Simulation summary

| Crystal | Symmetry | Case | lab value | Theory | Remark | Result |
|---|---|---|---|---|---|---|
| tetragonal Mo5Si3 | I4/mcm | -0.75% uniaxial strain along [110] | unstrained Mo5Si3 (tI32, I4/mcm): a = 9.62 Å; unstrained Mo5Si3 (tetragonal, I4/mcm): density 8.24 g/cm³ | DFT-r2SCAN | - | lattice parameter a 9.624 Å; lattice constant c 4.905 Å; calculated density 8.245 g/cm3; mean nearest-neighbour (NN) spacing 2.505 Å; shortest Mo–neighbor distance in the first coordination shell 2.452 Å; d_max from Mo to its first coordination shell 3.234 Å |
| barium tetragermanate | P321 | - | BaGe4O9 (P3): volume 13.17 Å³/atom (diffraction) | r2SCAN+rVV10 | - | volume per atom 13.1 Å³/atom |
| MgZnIn | C2/m | - | - | PET-OMAD-S (machine-learned potential) | - | volume per atom 20.4 Å³/atom |
| PdCoCu4 | Pmmm | - | - | EAM (force field) | - | volume per atom 12.3 Å³/atom |
| Co4Ag3In3Sn2 | R3m | - | - | DFT-PBEsol | not the ground state | volume per atom 18.1 Å³/atom |
| Ti5Se4 | I4/m | at 7.5 GPa | - | DFT-r2SCAN | - | DOS near EF (about ±0.2 eV) 0.638 states/eV per atom |
| cubic perovskite barium zirconate | - | -3% biaxial strain in the (110) plane | - | HSE06+BSE | - | n(589 nm) with excitonic effects 2.250 |
| Sc2Ni9Ga | P4/mmm | -1.2% biaxial strain in the (001) plane | - | HSEsol | doubtful: the cells may be in different spin or electronic states, so their differences needn't come from the stated change | net magnetization 0.23 μB/atom |
| C46H26Br6N8O12 | P-1 | at 3 GPa | - | HSE06+D3(BJ) | - | computed minimum vertical band gap 2.182 eV |
| MgRh5P | P4/mmm | - | - | MS-B86bl | - | volume per atom 14.2 Å³/atom |
| copper indium telluride | R3m | - | CuInTe2 (I-42d): formation enthalpy -107.1 kJ/mol | PET-MAD-S 1.6 (machine-learned potential) | - | heat of formation -0.33 eV/atom |
| epsilon-cobalt monosilicide | - | +2% uniaxial strain along [111] | - | DFT-PBEsol | - | computed band gap 0.00 eV |